Compound, Symmetry, System, Functional, Remark, Result, expt.
W2Mo2Te7Se, Pm, -, r2SCAN+rVV10, -, highest zone-centre vibration of the computed cell 306.2 cm⁻¹; energy of mixing from WMoSe4 and WMoTe4 in the P-6m2 structure 13.60 meV/atom, -
Cd7S3SeTe3, R3m, -, r2SCAN0+SOC, -, calculated band gap 1.27 eV, -
BaCaOSe, P63mc, -, DFT (r2SCAN), -, calculated smallest direct gap 3.494 eV, -
Pt2CuAl, Fm-3m, -, DFT (PBEsol), -, calculated band gap 0.00 eV, -
V6CN2, P312, -, DFT (r2SCAN), -, density of states within about 0.2 eV of the Fermi level 0.466 states/eV per atom, -
SrCo2In2, I4/mmm, -, AM05, -, formation energy 0.07 eV per atom, -
RbCaH2F, P4/mmm, -, r2SCAN-L, -, volume 17.7 Å³ per atom, -
GaVO4, Cmcm, -, SCAN+rVV10, -, hole mass (harmonic mean over directions) 1.745 m_e, -
Ta2HfMoP4, P3m1, on the lattice of Ta2NbMoP4, hybrid DFT (HSE06), -, density of states within about 0.2 eV of the Fermi level 0.194 states/eV per atom, -
MgInBi, F-43m, -, DFT (LDA), -, shear modulus (Hill average) 13.91 GPa; Young's modulus (Hill average) 37.69 GPa; elastic constant C11 75.68 GPa; elastic constant C12 27.05 GPa; elastic constant C44 9.40 GPa; Poisson's ratio (Hill average) 0.355, -
In2GaAlAs3P, Cm, -, PBEsol+D3(BJ), -, calculated band gap 0.51 eV, -
CuInTe2, Pmn21, -, MS-B86bl, doubtful: it includes the strain energy of another functional's geometry, energy relative to the I-42d structure 46.55 meV/atom, -
La2Pd2PBiO2, P4mm, at 2.5 GPa, r2SCAN+D3(BJ)-ATM, -, volume 18.9 Å³ per atom, -
CaLaAsSe, R3m, -, DFT (r2SCAN), -, static dielectric constant 18.8, -
Mg3BN3, P4/mmm, +3% biaxial strain in the (001) plane, TPSS, -, volume 11.3 Å³ per atom, unstrained Mg3BN3 (P63/mmc): volume 12.46 Å³/atom (diffraction)
CdHg2Zn2Te5, Imm2, -, Stillinger-Weber (force field), -, bulk modulus 47 GPa, -
Cs3TeO3F3, R3, -, r2SCAN+D4, -, formation energy -2.17 eV per atom, -
AuPt2Zn, P4/mmm, -, WC, -, density of states within about 0.2 eV of the Fermi level 0.754 states/eV per atom; mean Fermi velocity 4.214 10⁵ m/s, -
zincblende InSb, -, -, DFT (r2SCAN), -, mean lattice thermal conductivity at 300 K 15.63 W/(m K); mean lattice thermal conductivity at 300 K with a single isotope of each element 15.74 W/(m K), "thermal conductivity 18 W/(m K) (1e+17 carriers per cm³, 273 K, n-type)"
TiRuIrAl, F-43m, -, DFT (r2SCAN), -, volume 13.9 Å³ per atom, -
MgNbVO2F8, Cm, +3.6% uniaxial strain along [100], BEEF-vdW, -, "energy relative to the unstrained cell 2.418 meV/atom; uniaxial stress, positive in tension 1.588 GPa", -
Fr2BaSrF6, Fm-3m, -, WC, -, electron effective mass 0.41 electron masses, -
MgCdZn2O4, P-42m, -, DFT (PBEsol), -, lowest optical phonon at the zone centre (negative if imaginary) 100.6 cm⁻¹, -
Na2MgZrSe4, P2/m, +1% biaxial strain in the (010) plane, MACE-MPA-0 (machine-learned potential), -, "energy relative to the unstrained cell 1.213 meV/atom; mean in-plane stress, positive in tension 0.806 GPa", -